Computed values

GGA-PBEsol predicts that tetragonal CaF4Mg (space group P4/mmm, tetragonal) has a mean atomic volume of 11.7 A^3/atom. GGA-PBEsol gives spinel O4V3 (biaxially strained by +1.2% in the (001) plane) a mean atomic volume of 10.6 A^3/atom. SevenNet-l3i5 (machine-learned potential) predicts that Sr2TiMnO6 (space group Fm-3m) (remark: not the ground state) has a mean atomic volume of 11.8 A^3/atom. GGA-PBEsol gives tetragonal O8ScSi2Ta (space group I-4m2, tetragonal) (biaxially strained by +1.5% in the (110) plane) a mean atomic volume of 10.5 A^3/atom. rev-vdW-DF2 gives trigonal HfS4Sn (space group P-3m1, trigonal) (uniaxial strain ∥ [11-20]: -1.6%) a mean atomic volume of 22.3 A^3/atom. PET-OMat-S (machine-learned potential) predicts that hexagonal GaIn2O6Sc (space group P-6m2, hexagonal) (at 6 GPa) has a mean atomic volume of 12.2 A^3/atom. SevenNet-l3i5 (machine-learned potential) gives hexagonal N3NbTa2 (space group P-62m, hexagonal) (uniaxial strain ∥ [0001]: +1%) a mean atomic volume of 11.8 A^3/atom. PET-OMat-S (machine-learned potential) predicts that cubic Co2Ta (space group Fd-3m, cubic) has a mean atomic volume of 12.6 A^3/atom. Experiment gives it a volume of 12.59 Å³/atom (diffraction). optB88-vdW predicts that trigonal AlGaInN3 (space group P3m1, trigonal) has a mean atomic volume of 12.9 A^3/atom. CHGNet 0.3.0 (machine-learned potential) predicts that W2MoSi6 (space group C222) (-0.5% uniaxial strain along [001]) has a mean atomic volume of 13.6 A^3/atom. GGA-PBEsol gives tetragonal O3PbTi (space group P4mm, tetragonal) a mean atomic volume of 12.6 A^3/atom. In the lab, O3PbTi (P4mm) shows a volume of 12.66 Å³/atom (90 K, diffraction). PET-OMat-S (machine-learned potential) predicts that monoclinic GaN6Sc4Y (space group Cm, monoclinic) (biaxially strained by -0.5% in the (100) plane) has a mean atomic volume of 11.8 A^3/atom. LDA gives rhombohedral AlIn4Sb5 (space group R3m, rhombohedral) a mean atomic volume of 32.9 A^3/atom. MACE-MPA-0 (machine-learned potential) predicts that TaNb4VN6 (space group P4/mmm) (at 5 GPa) has a mean atomic volume of 10.6 A^3/atom. LDA predicts that Fe3Co2Ni (space group P-3m1) has a mean atomic volume of 10.6 A^3/atom. GGA-PBE predicts that rhombohedral As2F12LiNa (space group R-3m, rhombohedral) (at 1.5 GPa) has a mean atomic volume of 14.8 A^3/atom. r²SCAN predicts that rhombohedral AlBSb2 (space group R3m, rhombohedral) has a mean atomic volume of 23.7 A^3/atom. PET-OMat-S (machine-learned potential) gives tetragonal BClLi4N2 (space group P4/mmm, tetragonal) a mean atomic volume of 17.1 A^3/atom. GFN1-xTB (tight binding) predicts that monoclinic Mo4S7Se (space group Cm, monoclinic) (biaxially strained by +0.75% in the (001) plane) (remark: doubtful: it relaxed to a cell whose proportions differ from the given one's by over 8%) has a mean atomic volume of 18.4 A^3/atom. PET-OMAD-S (machine-learned potential) gives tetragonal Ca2F6Sr (space group I4/mmm, tetragonal) (uniaxial strain ∥ [100]: +3%) a mean atomic volume of 14.3 A^3/atom. PBE+U predicts that tetragonal Cu8GdTi4 (space group I4/mmm, tetragonal) has a mean atomic volume of 15.0 A^3/atom. MACE-MPA-0 (machine-learned potential) predicts that NdZnSbO (space group P4/nmm) (-1.5% biaxial strain in the (001) plane) has a mean atomic volume of 20.8 A^3/atom. GFN1-xTB (tight binding) gives monoclinic AsGa2P (space group Cm, monoclinic) (uniaxial strain ∥ [001]: -2%) a mean atomic volume of 22.9 A^3/atom. MACE-MPA-0 (machine-learned potential) predicts that orthorhombic Al2Ga2InSb5 (space group Imm2, orthorhombic) (biaxially strained by +2% in the (100) plane) has a mean atomic volume of 31.8 A^3/atom. GGA-PBEsol gives C54 Si2Ti a mean atomic volume of 13.8 A^3/atom. In the lab, it shows a volume of 14.14 Å³/atom (diffraction). GGA-PBEsol predicts that MnP-type FeP (biaxially strained by +3% in the (001) plane) has a mean atomic volume of 11.4 A^3/atom. In the lab, unstrained FeP (Pnma) shows a volume of 11.80 Å³/atom (diffraction). GGA-PBEsol predicts that spinel Cr2FeO4 has a mean atomic volume of 10.1 A^3/atom. In experiments on it, the volume is 10.50 Å³/atom (diffraction). PET-OMAD-S (machine-learned potential) predicts that CrB-type SiSr (space group Cmcm, orthorhombic) (biaxially strained by +2.4% in the (100) plane) has a mean atomic volume of 27.6 A^3/atom. Measurements on unstrained SiSr (Cmcm) find a volume of 27.64 Å³/atom (diffraction). LDA gives trigonal Ga4S3Se5Tl4 (space group P3m1, trigonal) (biaxially strained by +2% in the (0001) plane) a mean atomic volume of 25.7 A^3/atom. LDA gives orthorhombic Ge2NiTi (space group Pmn2_1, orthorhombic) (biaxially strained by -2.25% in the (001) plane) a mean atomic volume of 13.5 A^3/atom. SevenNet-l3i5 (machine-learned potential) predicts that Zr2CN (space group P4/mmm) (-1.2% biaxial strain in the (001) plane) has a mean atomic volume of 12.6 A^3/atom. optB88-vdW gives Hg3SeTe2 (space group P3m1) a mean atomic volume of 34.5 A^3/atom.